Calculated properties

DFT-HSE06 gives orthorhombic AgTi in Pmma, no. 51 (+2.4% biaxial strain in the (010) plane) a computed E_gap of 0.00 eV.
DFT-PBEsol gives orthorhombic GaTi₂Ge₃ in Amm2, no. 38 (+0.8% biaxial strain in the (001) plane) (remark: without LO-TO splitting) a highest optical phonon frequency at Γ of 291 cm⁻¹.
DFT (LDA) predicts that orthorhombic AuPtRhLu in Pmmm, no. 47 (remark: doubtful: it includes the strain energy of another functional's geometry) has an enthalpy of formation of -0.80 eV atom⁻¹.
PBE0 predicts that hexagonal AlNaAsH in P6₃mc, no. 186 (at 9 GPa) has a lowest optical phonon frequency at Γ (imaginary shown as negative) of 85.72 cm⁻¹.
PET-OMat-S (machine-learned potential) predicts that orthorhombic ordered CdSe₀.₅Te₀.₅ in Pmc2₁, no. 26 has a κl,avg (300 K) of 3.637 W m-1 K-1 and a mean phonon thermal conductivity κph at 300 K, excluding phonon-isotope scattering of 3.671 W m-1 K-1.
AM05 predicts that tetragonal SnMnIn in P4/nmm, no. 129 has a magnetic moment of 0.95 μB per atom.
DFT (LDA) gives orthorhombic BaO₂ in Immm, no. 71 an average ε∞ of 3.619 and a n_avg (long-wavelength limit, mean over directions) of 1.902. Measurements on BaO2 (I4/mmm) find a refractive index of 1.775 (at 589 nm, middle principal value).
AM05 predicts that orthorhombic Ta₂ZrNbN₄ in Pmm2, no. 25 has an average DOS within approximately ±0.2 eV of the Fermi level of 0.330 states/eV per atom.
DFT-HSE06 predicts that trigonal BiSrRbBr₆ in P312, no. 149 has an enthalpy of formation of -1.63 eV atom⁻¹.
DFT (LDA) gives tetragonal AlNiCo₂ in P4/mmm, no. 123 a magnetic moment of 0.64 μB per atom.
PET-MAD-S 1.6 (machine-learned potential) gives rhombohedral Pb₃MgS₃Se in R3m, no. 160 an average volume per atom of 25.0 Å^3/atom.
optB88-vdW gives ZrSn2Se6 in R-3 a computed E_gap of 0.00 eV.
DFT-HSE06 gives Mg2Hf2GeO8 in C2 a computed E_gap of 5.31 eV.
DFT-PBEsol gives monoclinic Cd₂K₂OSe₂ in C2/m, no. 12 (-1.5% biaxial strain in the (010) plane) a lowest optical phonon frequency at Γ (imaginary shown as negative) of 63.54 cm⁻¹.
DFT-HSE06 gives C15 NbCr2 in Fd-3m (-2.4% uniaxial strain along [110]) an average DOS within approximately ±0.2 eV of the Fermi level of 0.574 states/eV per atom, a strain-induced change in total energy of 4.423 meV per atom and a σ (uniaxial, tension positive) of -3.917 GPa.
r2SCAN+D3(BJ) predicts that Cl in Cmce (at 8 GPa) (remark: without LO-TO splitting) has a highest optical phonon frequency at Γ of 487 cm⁻¹. Experiment gives Cl (Cmce) at ambient pressure a highest zone-centre phonon of 540 cm⁻¹ (15 K, Raman spectroscopy).
HISS gives triclinic Ag₂SrGeS₃Se in P1, no. 1 an average volume per atom of 23.4 Å^3/atom.
DFT-PBEsol predicts that BaRa2PbF8 in P4/mmm has an average volume per atom of 19.6 Å^3/atom.
r2SCAN-L predicts that tetragonal Pt₆TiMg in P4/mmm, no. 123 has an average volume per atom of 15.4 Å^3/atom.
DFT-PBEsol predicts that chalcopyrite InAuTe₂ has an average volume per atom of 32.6 Å^3/atom.
DFT-PBEsol gives orthorhombic HgMg₄Se₂Te₃ in Imm2, no. 44 (on the lattice of Mg4MnSe2Te3) a lowest optical phonon frequency at Γ (imaginary shown as negative) of 18.69 cm⁻¹.
rSCAN predicts that trigonal CdSnS₂ in P3̄m1, no. 164 has a directionally averaged hole effective mass (harmonic mean) of 0.506 m0.
DFT-PBEsol gives cubic TlLi₃ in Fm3̄m, no. 225 (at 4.5 GPa) a lowest optical phonon frequency at Γ (imaginary shown as negative) of 228.8 cm⁻¹.
PET-MAD-S 1.6 (machine-learned potential) gives cubic Rb₃TeH in Pm3̄m, no. 221 an average volume per atom of 34.4 Å^3/atom.
DFT-PBEsol gives RuRh2Zn in Cmmm a vt (polycrystal) of 3.034 km s⁻¹ and a Debye temperature derived from elastic moduli of 425.6 K.
vdW-DF-cx gives tetragonal Al₂GaP₂Sb in I4̄m2, no. 119 (remark: without LO-TO splitting) a highest optical phonon frequency at Γ of 413 cm⁻¹.
DFT-PBEsol predicts that tetragonal AgLiB₂S₄ in I4̄, no. 82 has an average ε∞ of 6.830 and a n_avg (long-wavelength limit, mean over directions) of 2.614.
DFT-HSE06 gives CaIn2P2 in R-3m a computed minimum vertical band gap of 1.174 eV.
DFT-r2SCAN predicts that tetragonal BaClBr in P4/nmm, no. 129 has an average volume per atom of 35.6 Å^3/atom.
DFT-HSE06 gives orthorhombic ordered YP₀.₂₅Sb₀.₇₅ in Cmmm, no. 65 an enthalpy of formation of -1.48 eV atom⁻¹.
PBEsol+DMFT gives tetragonal Al₄V₂Hf in I4/mmm, no. 139 a maximum PM-phase persistent d-shell moment of 0.285 Bohr magnetons, a largest equal-time local magnetic moment of any d shell of 1.932 Bohr magnetons and a mass enhancement factor of 1.265.
DFT-PBEsol gives Ag2HgSiS4 in I-42m (remark: doubtful: two programs disagree under PBEsol) a directionally averaged hole effective mass (harmonic mean) of 0.850 m0.